DFT results

At the LDA level, monoclinic ZrCl4 (space group P2/c) shows a theoretical band gap Eg of 3.45 eV.
According to LDA, Li4InVO6 (space group Cm) (-1% biaxial strain in the (001) plane) has a theoretical band gap Eg of 2.43 eV.
According to vdW-DF-C09, rhombohedral ordered Sc0.5Al0.5BN2 (space group R3m) has a theoretical band gap Eg of 2.27 eV.
According to HSE06, GeHfO3 (space group Pm-3m) has a theoretical band gap Eg of 2.61 eV.
At the rSCAN level, LiCa2BiO4 (space group P4/mmm) shows a theoretical band gap Eg of 0.00 eV.
At the PBE+D3(BJ) level, In8N5P3 (space group P3m1) (+3% biaxial strain in the (0001) plane, other dimensions held) shows a theoretical band gap Eg of 0.00 eV.
At the optB88-vdW+U level, rhombohedral ordered Hg0.5Zn0.5S0.5Se0.5 (space group R3m) shows a theoretical band gap Eg of 0.27 eV.
According to PBEsol, K3Cl2I (space group P-6m2) (at 6 GPa) has a theoretical band gap Eg of 3.42 eV.
According to HSE06@PBE, orthorhombic AuLa4LiO8 (space group Cmmm) (+4.5% [001] uniaxial strain) has a theoretical band gap Eg of 3.35 eV.
According to HSE06@PBE, trigonal ZnMg2O3 (space group P-3m1) ((0001) plane strained biaxially by -2.4%, remaining dimensions unchanged) has a theoretical band gap Eg of 5.32 eV.
At the PBEsol0 level, orthorhombic TaAlO4 (space group Cmc21) shows a theoretical band gap Eg of 5.60 eV.
According to HSE06+D3(BJ), trigonal In5BN4P2 (space group P3m1) has a theoretical band gap Eg of 0.00 eV.
At the AM05+U level, orthorhombic ordered Hf0.75Ti0.25O2 (space group Cmmm) shows a theoretical band gap Eg of 2.10 eV.
According to HSE06@PBE, thortveitite-type In2Si2O7 (-2% biaxial strain parallel to (001)) has a theoretical band gap Eg of 4.84 eV.
According to TASK, trigonal ordered SnS1.5Se0.5 (space group P3m1) (+1.5% biaxial strain parallel to (0001)) has a theoretical band gap Eg of 1.30 eV.
At the HSE06@PBE level, hexagonal WS2 (space group P63/mmc) (at the lattice parameters of WSe2) shows a theoretical band gap Eg of 1.09 eV. Experimentally, unstrained WS2 (2H, P63/mmc) has a band gap of 1.35 eV.
At the HSE06@PBE level, rhombohedral Al3NO3 (space group R-3m) (+2% [0001] uniaxial strain) shows a theoretical band gap Eg of 5.69 eV.
According to PBE, hexagonal CuCo (space group P-6m2) (uniaxial [11-20] strain of +1.6%, laterally clamped) has a theoretical band gap Eg of 0.00 eV.
According to HSE06@PBE, trigonal ordered Ga0.5Al0.5N (space group P3m1) ((0001) plane strained biaxially by +2%, remaining dimensions unchanged) has a theoretical band gap Eg of 3.81 eV.
According to r²SCAN+rVV10, orthorhombic MnNi (space group Amm2) (under 15 GPa pressure) has a theoretical band gap Eg of 0.00 eV. In experiments on MnNi (L1_0, P4/mmm) at ambient pressure, the band gap is 0 eV (a metal, no gap).
At the PBE+D3(BJ) level, defect chalcopyrite In2CdTe4 shows a theoretical band gap Eg of 0.80 eV. When In2CdTe4 (I-4) is measured, the band gap is 1.15 eV (indirect).
According to AM05, L12 ZnPt3 (+1% [001] uniaxial strain) has a theoretical band gap Eg of 0.00 eV.
At the GLLB-SC level, hexagonal GaInCd2O5 (space group P63/mmc) shows a theoretical band gap Eg of 1.73 eV.
According to HSEsol, BaB2ZrO6 (space group R-3) has a theoretical band gap Eg of 6.11 eV.